First-principles data

Within WC, the (1 1 0) surface of orthorhombic AuIn4 in Ccce, No. 68 (8.3 Å film) (remark: doubtful) is found to have a density of states within about 0.2 eV of the Fermi level of 0.406 states/eV per atom. N substituting for O in rutile SnO2 in P42/mnm (1 in 16) was studied in MACE-MPA-0 (machine-learned potential), where its substitution energy equals 4.42 eV. The (1 1 0) surface of gamma-TiCu in P4/nmm, No. 129 (8.8 Å film) was studied in r2SCAN, where its surface energy equals 2.01 J/m2. trigonal Al2FeCo3 in P-3m1, No. 164 was studied in PBE (remark: doubtful: it includes the strain energy of another functional's geometry), where its formation energy equals -0.42 eV/atom. Within r2SCAN, In substituting for Zn in BaZnSbF in P4/nmm (1 in 8) (remark: doubtful) is found to have a net spin moment of the cell of 0.500 μB and a largest spin moment on one atom of 0.074 μB. Within LDA, phosphorus incorporated on the carbon sublattice in cubic Si7C in P-43m, No. 215 (1 in 4) (remark: doubtful) is found to have a density of states within about 0.4 eV of the Fermi level of 0.119 states/eV per atom. Within PBEsol, orthorhombic NaPdPSe4 in Fmmm, No. 69 is found to have a lattice constant a of 10.55 Å, a lattice constant b of 10.55 Å and a lattice constant c of 12.99 Å. trigonal In3NPAs in P3m1, No. 156 was studied in r2SCAN, where its calculated band gap equals 0.00 eV. orthorhombic TiMoSi4 in F222, No. 22 was studied in rVV10 (remark: doubtful: it includes the strain energy of another functional's geometry), where its formation energy equals -0.36 eV/atom. The (0 0 1) surface of NaCl-type tin monoselenide (14.9 Å film) was studied in LDA, where its surface energy equals 0.33 J/m2. The (110) surface of AgCuNiSn in F-43m (8.9 Å film) was studied in r2SCAN, where its surface energy equals 0.86 J/m2. A sheet of TiSnS4 in Cm (2 layers) was studied in PBE+D3(BJ) (remark: doubtful), where its work function equals 6.29 eV. The (1 0 0) surface of cubic palladium diselenide in Pa-3, No. 205 (9.5 Å film) was studied in PBEsol, where its surface energy equals 0.35 J/m2. Within PBE, B substituting for C (site 1 of 7) in 21R-SiC in R3m (14.3% B) is found to have a lattice constant a of 3.103 Å, a lattice constant c of 54.39 Å, a mean distance from the doped site to its 4 nearest neighbours of 2.016 Å and a change in volume per atom of 2.875 %. A neutral Mo vacancy (next to 8 Al and 2 Ni) in Mo2CuNiAl8 in P4/mmm (24-atom cell, from the pure elements) was studied in PBEsol, where its formation energy equals 3.10 eV. Within PBEsol, rhombohedral Ga13C2 in R-3m, No. 166 is found to have a volume of 19.9 Å³/atom. Within r2SCAN+D3(BJ), a sheet of Ga2SeS in Cm (1 layer) (remark: doubtful) is found to have a hole mass (harmonic mean over directions) of 3.196 m_e. Within PBE, the (0 1 0) surface of monoclinic Si2GeN4 in P21/m, No. 11 (6.0 Å film) is found to have a surface energy of 2.31 J/m2. A neutral gold vacancy defect (next to 2 Ag, 6 Au and 3 In) in trigonal Au3AgIn in P3m1, No. 156 (30-atom cell) was studied in r2SCAN+rVV10 (remark: doubtful), where its density of states within about 0.4 eV of the Fermi level equals 0.364 states/eV per atom. orthorhombic Ag10NiPdSn4 in Fmm2, No. 42 was studied in PBEsol, where its density of states within about 0.4 eV of the Fermi level equals 0.340 states/eV per atom and its energy of mixing from Ag5NiSn2 and Ag5PdSn2 in the Pmm2 structure equals 0.028 meV/atom. The (11-20) surface of Ga3P2Sb in P3m1 (4.0 Å film) was studied in PBE, where its electron affinity equals 3.64 eV. Within PBE, a neutral arsenic vacancy defect in trigonal CaMg2As2 in P-3m1, No. 164 (30-atom cell, from the pure elements) is found to have a formation energy of 3.64 eV. cubic BaPbSn2O6 in Fm-3m, No. 225 was studied in PBEsol, where its bulk modulus equals 157 GPa. A neutral oxygen vacancy defect in rocksalt zinc(II) oxide in Fm-3m, No. 225 (32-atom cell, Zn-rich) was studied in LDA (remark: doubtful: it includes the strain energy of another functional's geometry), where its formation energy equals 1.58 eV. Within HSE06, a sheet of WMoSe4 in Pmmn (1 layer) is found to have a calculated band gap of 2.06 eV. As measured, Mo0.5W0.5Se2 (monolayer, P63/mmc) has an optical gap of 1.57 eV (monolayer, 300 K, photoluminescence). Within PBEsol, cubic Li2BaCaH6 in Fm-3m, No. 225 is found to have a volume of 10.8 Å³/atom. The (0 1 0) surface of M-type lutetium tantalate (16.3 Å film) was studied in PBE, where its electron affinity equals 3.66 eV. monoclinic TiW2SnS8 in C2/m, No. 12 was studied in PET-MAD-S 1.6 (machine-learned potential), where its formation energy equals -0.82 eV/atom. Within PBE+D3(BJ), a 2D sheet of monoclinic W2MoS3Se3 in Cm, No. 8 (1 layer) is found to have a mean distance to the nearest neighbour of 2.446 Å, a height between the outermost atoms of 3.491 Å, a lattice constant a of 3.219 Å and a lattice constant b of 16.69 Å. Within PBE, a neutral Ge vacancy (site 1 of 5) in Ge5SnN8 in Pm (28-atom cell) is found to have a net spin moment of the cell of 4 μB. A neutral silicon vacancy defect (4-fold site) in hexagonal Si2CGe in P63mc, No. 186 (32-atom cell, from the pure elements) was studied in WC (remark: doubtful: it includes the strain energy of another functional's geometry), where its formation energy equals -0.14 eV. tetragonal In2GeMoS8 in I-4m2, No. 119 was studied in PBEsol, where its volume equals 37.3 Å³/atom.